DFT results

LDA predicts that Zn2Cd4SeTe5 in Pmm2 (+2.4% biaxial strain in the (010) plane) (remark: doubtful: the gap is so narrow that the bands may be inverted) has a directional harmonic mean hole mass ⟨1/m_h*⟩⁻¹ of 0.089 m₀.
LDA gives MgHg₂S₂Se in P3m1, trigonal a ΔH_f of -0.6 eV/atom.
GGA-PBEsol gives bcc In a density of states within about 0.2 eV of the Fermi energy of 0.465 states/eV per atom, a mean magnitude of the group velocity on the Fermi surface of 14.98 10⁵ m/s, an elastic stiffness c11 of 41.40 GPa, an elastic stiffness c12 of 44.07 GPa and an elastic stiffness c44 of 11.10 GPa.
r²SCAN predicts that ZrNb₃Si₄ in Pm, monoclinic (at 2 GPa) has a density of states within about 0.2 eV of the Fermi energy of 0.498 states/eV per atom.
PBE0@PBE gives Ga₂AlAs₃ in P3m1, trigonal (-2.25% biaxial strain in the (0001) plane) a calculated band-gap energy of 2.4 eV.
GGA-PBE predicts that Cs₂AuO₄ in I4/mmm, tetragonal has a ΔH_f of -0.5 eV/atom.
GGA-PBEsol gives B2 NiAl in Pm-3m (-0.75% biaxial strain in the (001) plane) an atomic volume of 12 Å³/atom. As measured, unstrained NiAl (Pm-3m) has a volume of 11.96 Å³/atom (diffraction).
GGA-PBE gives TaNb₂N₃ in I4/mmm, tetragonal a density of states within about 0.2 eV of the Fermi energy of 0.459 states/eV per atom.